Computed values

* vuagnatite (CaAlSiO₄(OH)): r2SCAN static dielectric constant κ 8.8
* Mg₃Co₂O₇ in Cmc2₁: r2SCAN+U and HSE06 static dielectric constant κ 16.5
* CsHf2(PO4)3 in R-3c: r2SCAN static dielectric constant κ 8.7
* Sr2Bi2O5 in P21/m: r2SCAN static dielectric constant κ 9.4
* Na₃IrH₆ in Pnma: r2SCAN static dielectric constant κ 7.6
* SrGa2As2O7 in R32: r2SCAN static dielectric constant κ 9.4
* Cu₂InAlSeS₃ in P1: r2SCAN static dielectric constant κ 9.8
* BaAgW₂O₈ in P1̄: r2SCAN and HSE06 static dielectric constant κ 14.7
* high-temperature hexagonal barium aluminate: r2SCAN static dielectric constant κ 12.6
* MgTa₂O₆ (magnesium tantalate) in P4₂/mnm: r2SCAN static dielectric constant κ 31.4; vs expt.: static permittivity = 30.5 (powder, microwave dielectric measurement)
* Ruddlesden-Popper BaLa₂Fe₂O₇: r2SCAN+U and HSE06 static dielectric constant κ 33.9
* MnCrF₄ in P2₁/c: r2SCAN+U and HSE06 static dielectric constant κ 6.8
* ordered Sr₀.₈Ca₀.₂S in I4/mmm: r2SCAN and r2SCAN+rVV10 static dielectric constant κ 10.9
* o-zirconium(IV) nitride: r2SCAN static dielectric constant κ 57.0; vs expt.: Zr3N4 (amorphous): static permittivity = 36 (film, grown by atomic layer deposition)
* Ag₃Hf₂F₁₄ in P1̄: r2SCAN and HSE06 static dielectric constant κ 8.1
* Ba₇Pt(BO₃)₆ in R3̄: r2SCAN static dielectric constant κ 11.1
* Sr₆Co₃FeO₁₂ in C2: r2SCAN+U and PBEsol+U static dielectric constant κ 17.5
* V₂Fe₃Ge₂ in R3m: r2SCAN static dielectric constant κ 74.3
* SnS (tin monosulfide) in Cmc2₁: r2SCAN and r2SCAN+rVV10 static dielectric constant κ 28.8; vs expt.: SnS (orthorhombic, distorted NaCl, Pnma): static permittivity = 32
* Cs₂Pd₃S₄ in Fmmm: r2SCAN and r2SCAN+rVV10 static dielectric constant κ 8.6; vs expt.: Cs2Pd3S4 (C2/m): static permittivity = 8 (approximate value)
* wurtzite aluminum phosphide: r2SCAN static dielectric constant κ 9.6; vs expt.: AlP (zincblende, F-43m): static permittivity = 9.8 (298 K)
* K₃NO₄ (potassium orthonitrate) in Pnma: r2SCAN static dielectric constant κ 6.9
* Li₂TiF₆ (lithium hexafluorotitanate) in P4₂/mnm: r2SCAN static dielectric constant κ 8.4
* Sn₂OF₂ in C2/m: r2SCAN and r2SCAN+rVV10 static dielectric constant κ 17.3